Computed values

| Crystal | Space group | Method | Remark | Net moment [μB/atom] | measured |
|---|---|---|---|---|---|
| thortveitite-type Mn$_2$O$_7$P$_2$ | - | r²SCAN+rVV10 | in its own antiferromagnetic order | 0.00 | - |
| cubic Laves phase Co$_2$Zr | - | HSE06 | in its own antiferromagnetic order | 0.00 | - |
| CuAl2-type BMn$_2$ | - | HSE06 | - | 2.30 | - |
| full-Heusler Ni$_2$SnV | - | r2SCAN | in its own antiferromagnetic order | 0.00 | - |
| Cd$_2$O$_7$Re$_2$ | Fd$\bar{3}$m | vdW-DF2 | in its own antiferromagnetic order | 0.00 | - |
| Pb$_3$Sc$_5$ | P6$_3$/mcm | r²SCANh | - | 0.00 | - |
| Gd$_2$O$_3$ | Ia$\bar{3}$ | vdW-DF2 | - | 0.00 | - |
| inverse Heusler CoFe$_2$Ga | - | optB86b-vdW | - | 1.28 | CoFe2Ga (L2_1, Fm-3m): saturation moment per atom 1.27 μB |
| Br$_3$Mo | Pmmn | PBE+U | in its own antiferromagnetic order | 0.00 | - |
| Co$_3$Nb | P6$_3$mc | revPBE+D3 | - | 0.48 | Co3Nb (C15, Fd-3m): saturation moment per atom 0.128 μB |
| Mn$_2$Ti | P6$_3$/mmc | revPBE+D3 | - | 0.00 | - |
| Ni$_3$O$_8$V$_2$ | Cmce | optB86b-vdW | in its own antiferromagnetic order | 0.00 | - |
| Er | P63/mmc | r²SCAN+D3 | 4f moments left out | 0.59 | saturation moment per atom 9.1 μB (low-temperature saturation magnetization) |
| As$_2$Mn$_2$Sr | P$\bar{3}$m1 | revPBE+D3 | in its own antiferromagnetic order | 0.00 | - |
| trirutile-type NiO$_6$Ta$_2$ | - | HSEsol | in its own antiferromagnetic order | 0.00 | - |
| hcp Ho | P63/mmc | vdW-DF-cx | 4f moments left out | 0.00 | saturation moment per atom 10.34 μB (extrapolated to 0 K) |